{"formula": "chalcopyrite MgSiAs2", "case": "(001) in-plane biaxial strain of +3%", "observed": "unstrained MgSiAs2 (I-42d): band gap = 1.83 eV", "xc": "v2-sregTM", "computed E_g (direct) [eV]": 1.110}
{"formula": "Bi2Sr3Se6", "sg": "R-3m", "case": "-1.5% [1-100] uniaxial strain", "xc": "MACE-MPA-0+D3(BJ) (machine-learned potential)", "remark": "without LO-TO splitting", "highest optical phonon frequency at Γ [1/cm]": 198}
{"formula": "Rb2NaRhI4Br2", "sg": "C2/m", "xc": "GGA-PBEsol", "highest phonon frequency at q = 0 for the cell used in the calculation [1/cm]": 244.5, "mixing energy relative to Rb2NaRhBr6 and Rb2NaRhI6 in the P-3m1 structure [meV atom⁻¹]": 2.203}
{"formula": "SrZnSeO5", "sg": "C2/c", "case": "on the lattice of SrZnTeO5", "xc": "PET-OMat-S (machine-learned potential)", "remark": "without LO-TO splitting", "highest optical phonon frequency at Γ [1/cm]": 592}